## strontium dialuminate (C2/c), substitutional sodium impurity at the aluminum site (site 1 of 2), 1/8 substitution
LDA results
theoretical widest DOS gap near the Fermi level EF: 3.530 eV
theoretical HOMO-LUMO energy gap ΔEHL: 0.097 eV
expt.: SrAl4O7 (C2/c): optical gap 5.11 eV (powder, doped with 15% Dy3+, combustion synthesis, UV absorption)

## Fe3GaSi2 (P6/mmm), neutral antisite gallium on the silicon sublattice, 36-atom cell, μi = μi(pure element)
PBEsol results
defect formation enthalpy ΔHf: 0.72 eV

## BiSb3SeTe5 (Pm)
r2SCAN+D3(BJ) results
mass per unit volume: 6.620 g/cm^3
average distance from each atom to its closest neighbor: 2.995 angstrom
lattice parameter a: 7.381 angstrom
unit-cell edge length b: 4.263 angstrom
length of lattice vector c: 10.58 angstrom
interaxial angle β in the conventional cell: 103.4 °

## ordered W0.8Mo0.2S1.2Te0.8 (Cm), nanosheet, layer count 1
rVV10 results
remark: doubtful
EA: 3.65 eV

## ordered ZnS0.25Se0.5Te0.25 (R3m), (11-20) face, 8.0 Å slab
HSE06 results
average distance from each atom to its closest neighbor: 2.397 angstrom
film thickness measured between the outermost atomic centers: 7.100 angstrom
minimum distance between any two atoms: 2.272 angstrom

## Ba2Sr6Ca (C2/m)
WC results
theoretical energy gap: 0.00 eV

## SrPtAs (P-6m2), (11-20) face, 4.3 Å slab
HSE06 results
remark: doubtful: it includes the strain energy of another functional's geometry
γ_surf: 0.81 J/m²

## SrGaSb (Pnma), (100) face, 12.1 Å slab
HSE06 results
work function φ: 4.00 eV

## Rh3Sn4, (100) slab, approx. thickness 12 Å, Cu instead of the outermost Rh
PBEsol results
average distance from each atom to its closest neighbor: 2.612 angstrom
thickness d from the bottommost to the topmost atom: 10.88 angstrom
first-neighbor distance from a substitutional site to the film's host atoms: 2.556 angstrom

## Ba2TaAs3, (100) film, about 13 Å thick (on the ordered crystal's own axes), with Bi for the outermost As
PBEsol results
average distance from each atom to its closest neighbor: 2.827 angstrom
thickness d from the bottommost to the topmost atom: 11.47 angstrom
first-neighbor distance from a substitutional site to the film's host atoms: 2.952 angstrom

## Sc2Ga2Al (P4/mbm)
LDA results
near-Fermi-level density of states (DOS, window half-width ≈ 0.4 eV): 0.507 states/eV per atom

## wurtzite-derived Mg2PN3
HSE06 results
theoretical widest DOS gap near the Fermi level EF: 5.130 eV
theoretical HOMO-LUMO energy gap ΔEHL: 5.130 eV
expt.: optical gap 5.0 eV (at an unstated temperature, by diffuse reflectance spectroscopy)

## Ba3Sc2BiO9 (P-3m1), substitutional calcium impurity at the barium site (site 2 of 2), 1/6 substitution
rev-vdW-DF2 results
near-Fermi-level density of states (DOS, window half-width ≈ 0.4 eV): 0.590 states/eV per atom

## KNaHg2Br6 (R-3), (11-20) surface, 10.7 Å film
LDA results
ionization potential: 6.70 eV

## ordered W0.6Mo0.4Ge0.2Si1.8 (Fmm2), neutral molybdenum vacancy, 45-atom cell, μi = μi(pure element)
r2SCAN results
defect formation enthalpy ΔHf: 3.73 eV

## orthorhombic copper zinc silicon sulfide, substitutional tungsten impurity at the silicon site, 1/4 substitution
r2SCAN+D3(BJ) results
remark: doubtful: it includes the strain energy of another functional's geometry
energy of substitution: 2.10 eV

## SrSn2Te3 (Immm), (100) face, 9.1 Å slab
MACE-MPA-0 (machine-learned potential) results
γ_surf: 0.24 J/m²

## RuIrNi2Al4 (R-3m)
WC results
near-Fermi-level density of states (DOS, window half-width ≈ 0.4 eV): 0.474 states/eV per atom

## AgCu2BiF8 (I-4)
PBEsol results
theoretical widest DOS gap near the Fermi level EF: 2.765 eV
theoretical HOMO-LUMO energy gap ΔEHL: 0.222 eV

## zircon-type ZrSiO4, substitutional lutetium impurity at the zirconium site, 1/8 substitution
HSE06 results
theoretical widest DOS gap near the Fermi level EF: 6.370 eV
theoretical HOMO-LUMO energy gap ΔEHL: 0.000 eV
expt.: undoped ZrSiO4 (I41/amd): band gap 7.1 eV (estimate from synchrotron-excited luminescence spectra)

## ordered NbAs0.25P0.75 (Pmm2), substitutional titanium impurity at the niobium site (site 1 of 6), 1/16 substitution
PBEsol results
energy of substitution: -0.04 eV

## wolframite-type gallium niobate, (001) face, 4.9 Å slab
r2SCAN results
ionization potential: 7.32 eV

## K2PtH4 (P42/mnm), (100) surface, 11.1 Å film
HISS results
theoretical energy gap: 4.54 eV

## TiPtCuAl (F-43m), neutral H interstitial, 32-atom cell
rev-vdW-DF2 results
near-Fermi-level density of states (DOS, window half-width ≈ 0.4 eV): 0.358 states/eV per atom

## MgPbF6 (R-3), substitutional bismuth impurity at the lead site, 1/4 substitution
r2SCAN+rVV10 results
total magnetization of the cell: 1 μB
largest atomic spin magnetic moment: 0.194 μB

## Sc5Zn4Al (P4/mmm), (101) face, 6.5 Å slab
r2SCAN results
average distance from each atom to its closest neighbor: 2.807 angstrom
film thickness measured between the outermost atomic centers: 5.874 angstrom
minimum distance between any two atoms: 2.732 angstrom

## HfCo4Ge6 (I-42m), (001) face, 12.8 Å slab
r2SCAN results
near-Fermi-level density of states (DOS, window half-width ≈ 0.2 eV): 0.415 states/eV per atom

## ordered Cd0.5Zn0.5Te (P1), substitutional aluminum impurity at the zinc site (site 1 of 3), 1/6 substitution
r2SCAN+SOC results
remark: doubtful: it includes the strain energy of another functional's geometry
energy of substitution: 1.19 eV

## MoPt2Ag (P4/mmm)
r2SCAN results
near-Fermi-level density of states (DOS, window half-width ≈ 0.2 eV): 0.545 states/eV per atom
average electron speed at the Fermi level: 5.648 10⁵ m/s

## ordered CuIn0.5Al0.5SSe (C2), neutral aluminum vacancy, periodic cell with 32 atoms
rMS-RPBEl results
remark: doubtful: the moment doesn't fit the electron count, so bands are partly filled on this k-mesh
total magnetization of the cell: 0.755 μB
largest atomic spin magnetic moment: 0.064 μB

## NiCu (R-3m)
r2SCAN results
near-Fermi-level density of states (DOS, window half-width ≈ 0.2 eV): 0.909 states/eV per atom
average electron speed at the Fermi level: 3.280 10⁵ m/s
DOS spin polarization near EF: -66.44 %
largest atomic spin magnetic moment: 0.692 μB

## BaLa4 (I4/mmm)
PET-OMat-S (machine-learned potential) results
average volume per atom: 40.5 Å³/atom